compound & space group & system & measured & functional & remark & result \\
\hline
LiSrBi & P6$_{3}$/mmc & start: r²SCAN & - & G₀W₀@r2SCAN & - & smallest direct energy gap from single-shot GW with r²SCAN orbitals and eigenvalues 1.61 eV; direct QP gap minus fundamental QP gap (G_0W_0 from r2SCAN) 0.01 eV \\
Pt$_{2}$Al$_{2}$Sn & P6$_{3}$/mmc & - & - & DFT-r2SCAN & - & net magnetization 0.00 Bohr magnetons per atom \\
RuBeSi & Fdd2 & - & - & DFT-PBE & - & formation energy -0.62 eV atom⁻¹ \\
MgB & P6$_{3}$/mmc & - & - & DFT-r2SCAN & - & shear modulus 65 GPa; E-modulus 159 GPa \\
LiGe$_{2}$N$_{3}$ & Cmc2$_{1}$ & - & - & DFT-r2SCAN & - & crystal density 4.88 g/cm3; cohesive energy 4.33 eV atom⁻¹ \\
BaMn(CO$_{3}$)F$_{2}$ & P6$_{3}$/m & - & - & DFT-r2SCAN & - & crystal density 4.69 g/cm3; energy above the convex hull of competing phases 5 meV per atom; cohesive energy 5.55 eV atom⁻¹ \\
ZrTi4N5 & I4/m & - & - & DFT-r2SCAN & - & net magnetization 0.00 Bohr magnetons per atom \\
MgIn$_{2}$Se$_{4}$ & I$\bar{4}$2m & - & - & r2SCAN+rVV10 & - & formation energy -0.91 eV atom⁻¹ \\
YCl$_{2}$F & P6$_{3}$/mmc & - & - & r2SCAN+rVV10 & - & crystal density 3.52 g/cm3; energy above the convex hull of competing phases 16 meV per atom; cohesive energy 5.24 eV atom⁻¹ \\
BeB$_{2}$O$_{4}$ & Cc & NM calculation & - & DFT-PBE & - & atomic volume 6.8 Å3/atom \\
KS & P$\bar{6}$2m & - & density 1.89 g/cm³ (Na2O2 type, sample heated to 320 C under N2) & DFT-r2SCAN & - & crystal density 1.93 g/cm3; energy above the convex hull of competing phases -41 meV per atom; cohesive energy 3.01 eV atom⁻¹ \\
RbBeTiF7 & P3 & - & - & r2SCAN+U & - & net magnetization 0.00 Bohr magnetons per atom \\
Cs$_{2}$NaCrCl$_{6}$ & Fm$\bar{3}$m & - & - & r2SCAN+rVV10 & - & calculated bandgap energy 2.54 eV \\
U7Si2As & Aea2 & - & - & DFT-r2SCAN & the magnetic order is undecided & maximum local moment m$_{max}$ 2.54 Bohr magnetons; J$_{s}$ 0.41 T; magnitude of the spin polarization at the Fermi level 20 %; E(lowest non-FM order) − E(FM) 0.0 meV per magnetic atom \\
TiNiPd$_{2}$ & P4/mmm & - & - & DFT-r2SCAN & - & net magnetization 0.00 Bohr magnetons per atom \\
PbO & P4/nmm & - & formation enthalpy -52.4 kcal/mol (red, 298 K) & DFT-r2SCAN & - & formation energy -1.25 eV atom⁻¹ \\
Li$_{2}$RhPd$_{4}$Al$_{3}$ & R$\bar{3}$m & NM calculation & - & DFT-r2SCAN & - & crystal density 7.76 g/cm3; cohesive energy 4.43 eV atom⁻¹; N(E$_{F}$) 0.431 per eV per atom \\
CuPN$_{2}$ & R$\bar{3}$m & - & - & r2SCANh & - & atomic volume 8.9 Å3/atom \\
NaGdCl4 & P-1 & - & - & r2SCAN+rVV10 & - & formation energy -2.50 eV atom⁻¹ \\
CrSi2 & P6422 & - & shear modulus 153.3 GPa (single crystal), Young's modulus 347 GPa & DFT-PBE & - & shear modulus 157 GPa; E-modulus 372 GPa \\
Al$_{2}$Te$_{3}$ & Cc & - & Al2Te3 (phase not stated): formation enthalpy -78 kcal/mol (298 K, combustion microbomb calorimetry) & DFT-r2SCAN & - & formation energy -0.55 eV atom⁻¹ \\
Ca$_{2}$Ni$_{3}$F$_{12}$ & R$\bar{3}$ & element: Ni & - & PBEsol+U+V & - & average Hubbard interaction ⟨U⟩ by the linear-response (LR) method 7.36 eV; mean linear-response V (metal–ligand) 1.11 eV; d-projected weight at the valence-band maximum (VBM) within PBEsol+U+V 24 % \\
K$_{4}$PdSe$_{4}$S & Pmm2 & - & - & r2SCAN+rVV10 & - & net magnetization 0.00 Bohr magnetons per atom \\
Rh2MnSi & Fm-3m & - & - & DFT-PBE & - & formation energy -0.56 eV atom⁻¹ \\
SrCoN & P4$_{2}$/mmc & - & - & r2SCAN linear response & - & width of the magnon spectrum calculated by linear response 483 meV; θ$_{CW}$ (linear response) -701 K; spin-wave velocity v$_{sw}$ from linear-response theory 172.8 km s⁻¹ \\
CsRb$_{3}$HgAs$_{2}$ & P$\bar{3}$m1 & - & - & DFT-HSE06 & - & calculated bandgap energy 1.13 eV \\
KTb(SO4)2 & P-3m1 & - & - & DFT-r2SCAN & - & crystal density 3.33 g/cm3; energy above the convex hull of competing phases 36 meV per atom \\
PON & Ima2 & - & - & DFT-HSE06 & - & calculated bandgap energy 6.88 eV \\
Li$_{2}$BaGeS$_{4}$ & I$\bar{4}$2m & - & band gap 3.66 eV (tetragonal) & DFT-HSE06 & - & calculated E$_{g}$ (direct) 3.25 eV \\
LaTh$_{2}$FeSb$_{6}$ & C222 & - & - & DFT-r2SCAN & - & formation energy -0.82 eV atom⁻¹ \\
ReIr$_{3}$ & P6$_{3}$/mmc & - & - & DFT-PBE & - & formation energy -0.14 eV atom⁻¹ \\
V$_{5}$B$_{2}$Sb & I4/mcm & - & - & DFT-r2SCAN & - & atomic volume 12.3 Å3/atom \\